Calculated properties

CoPtGeSi (Pmn2₁, #31) by DFT-PBEsol => formation energy -0.5 eV per atom
NiPS₃ (C2/m, #12) by rev-vdW-DF2 => formation energy -0.4 eV per atom
VNbO4 (I-4m2), spins ferromagnetic by PBE+rVV10L (remark: doubtful: it includes the strain energy of another functional's geometry) => formation energy -2.5 eV per atom
Zr₂Ti₂VN₅ (R3m, #160) by revTPSS (remark: doubtful: it includes the strain energy of another functional's geometry) => formation energy -1.6 eV per atom
cubic K2SnBr6 (Fm-3m) by PW91 (remark: doubtful: it includes the strain energy of another functional's geometry) => formation energy -1.3 eV per atom; vs experiment: K2SnBr6 (P21/c): formation enthalpy -1214 kJ/mol (at 298 K, by solution calorimetry)
ordered Zr₀.₅Ti₀.₅S₂ (P4̄m2, #115) by DFT (r2SCAN) => formation energy -1.3 eV per atom
PtNiGeSi (Pmn2₁, #31) by DFT (r2SCAN) (remark: doubtful: it includes the strain energy of another functional's geometry) => formation energy -0.5 eV per atom
ordered Ba₀.₅Sr₀.₅Cd₂Si₂ (Cm, #8) by PET-OMat-S (machine-learned potential) => formation energy -0.2 eV per atom
Au₃Na₅O₄ (I4/mmm, #139) by DFT-PBE => formation energy -0.9 eV per atom
Ga₄Sn₃Pb (I4̄2m, #121) by RPBE => formation energy 0.1 eV per atom
NbWTe₄, sheet by DFT-PBE => formation energy -0.2 eV per atom
Li4SnO4 (I4/m) by DFT-PBEsol => formation energy -1.8 eV per atom
NbMn2 (P63/mmc) by DFT-PBEsol => formation energy -0.2 eV per atom; vs experiment: formation enthalpy -45.2 kJ/mol (at 298 K, by drop calorimetry)
CdHg2Zn5Se8 (Pm) by DFT-PBE (remark: doubtful: it includes the strain energy of another functional's geometry) => formation energy -0.5 eV per atom
Re2S3Te (P3m1) by DFT (LDA) (remark: doubtful: it includes the strain energy of another functional's geometry) => formation energy -0.3 eV per atom
Sc₂RuFeO₆ (Pmm2, #25) by DFT-PBE (remark: doubtful) => formation energy -1.8 eV per atom